DFT results

Task: estimate the rev-vdW-DF2 result for trigonal ordered W0.5Mo0.5Te2 in P-3m1.
Answer: cell length a 3.535 Å and c 28.18 Å

Task: estimate the PBE+D3(BJ) result for trigonal ordered GaTe0.25Se0.5S0.25 in P3m1.
Answer: cell length a 3.824 Å and c 15.86 Å

Task: estimate the DFT-PBE result for a substitutional Br impurity at the Te site in cubic PdTe2 in Pa-3 (dopant: Br, 12.5%).
Answer: cell length a 6.686 Å, mean dopant–neighbour distance over the 4 closest atoms 2.915 Å and relative change in volume per atom -0.190 %

Task: estimate the DFT-PBEsol result for iridarsenite (IrAs2).
Answer: cell length a 6.066 Å, unit cell dimension b 6.083 Å, c 6.177 Å, mass per unit volume 10.84 g cm⁻³, mean nearest-neighbour (NN) spacing 2.441 Å and lattice angle β of the conventional cell 113.2 °
In the lab, it shows a = 6.055, b = 6.072, c = 6.159 Å (powder, on the paper's own axes) and a density of 10.86 g/cm³ (300 K).

Q: What does PBE+D3(BJ) give for F substituting for S (site 6 of 6) in Sn2S3Se in P3m1 (1 in 18)?
A: The cell length a is 3.712 Å, the c is 23.32 Å, the mean dopant–neighbour distance over the 3 closest atoms is 2.417 Å and the relative change in volume per atom is -0.572 %.

Task: estimate the DFT-PBEsol result for rhombohedral ordered Cd0.5Hg0.5Se0.5Te0.5 in R3m.
Answer: cell length a 4.472 Å, c 21.84 Å, mass per unit volume 6.843 g cm⁻³, mean nearest-neighbour (NN) spacing 2.687 Å and minimum nearest-neighbour distance 2.631 Å

Q: What does DFT-PBE give for rhombohedral Y4CdAs4S in R3m?
A: The cell length a is 4.520 Å, the c is 55.30 Å, the mass per unit volume is 4.072 g cm⁻³, the mean nearest-neighbour (NN) spacing is 2.718 Å and the minimum nearest-neighbour distance is 2.615 Å.

Task: estimate the DFT-PBEsol result for a substitutional O impurity at the N site in wurtzite AlN (dopant: O, 4.17%).
Answer: cell length a 3.119 Å, c 5.006 Å, mean dopant–neighbour distance over the 4 closest atoms 1.956 Å and relative change in volume per atom 0.776 %

Q: What does DFT-PBE give for orthorhombic TaNi3?
A: The cell length a is 4.251 Å, the unit cell dimension b is 5.115 Å, the c is 4.551 Å, the mass per unit volume is 11.98 g cm⁻³, the mean nearest-neighbour (NN) spacing is 2.536 Å and the minimum nearest-neighbour distance is 2.528 Å.
Experiment gives it a = 4.25, b = 5.114, c = 4.542 Å (diffraction, on the paper's own axes).

Q: What does DFT-PBE give for tetragonal Na2Li4CdCl8 in I4/mmm?
A: The cell length a is 7.656 Å and the c is 10.81 Å.

Task: estimate the DFT-PBEsol result for wurtzite InSb.
Answer: cell length a 4.598 Å, c 7.571 Å, mass per unit volume 5.667 g cm⁻³, mean nearest-neighbour (NN) spacing 2.821 Å and average distance d_avg from Sb to the 4 nearest atoms 2.824 Å
Experiment gives InSb (P63mc) a = 4.571, c = 7.522 Å (nanostructure, X-ray diffraction). Experiment gives InSb (cubic, F-43m) a density of 5.78 g/cm³.

Q: What does DFT-PBE give for rhombohedral MoRe3S4Te4 in R3m?
A: The cell length a is 7.171 Å and the c is 17.91 Å.

Q: What does DFT-r2SCAN give for a substitutional As impurity at the Zn site in tetragonal Mg2ZnSSe2 in I-4m2 (dopant: As, 11.1%)?
A: The cell length a is 4.130 Å, the c is 16.98 Å, the mean dopant–neighbour distance over the 4 closest atoms is 2.668 Å and the relative change in volume per atom is 1.109 %.

Task: estimate the DFT-r2SCAN result for Ta substituting for Zr (4-fold site) in Zr3GeO8 in I-42m (1 in 6).
Answer: cell length a 5.014 Å, c 10.47 Å, mean dopant–neighbour distance over the 4 closest atoms 1.976 Å and relative change in volume per atom -0.449 %

Task: estimate the DFT-PBEsol result for trigonal Ga6P2As3Sb in P3m1.
Answer: cell length a 3.989 Å and c 19.79 Å

Q: What does DFT-PBE give for orthorhombic ZrN in Immm?
A: The cell length a is 3.248 Å, the unit cell dimension b is 3.251 Å, the c is 4.598 Å, the mass per unit volume is 7.199 g cm⁻³, the mean nearest-neighbour (NN) spacing is 2.298 Å and the average distance d_avg from N to the 6 nearest atoms is 2.298 Å.
In experiments on ZrN (fcc, Fm-3m), the density is 7.32 g/cm³.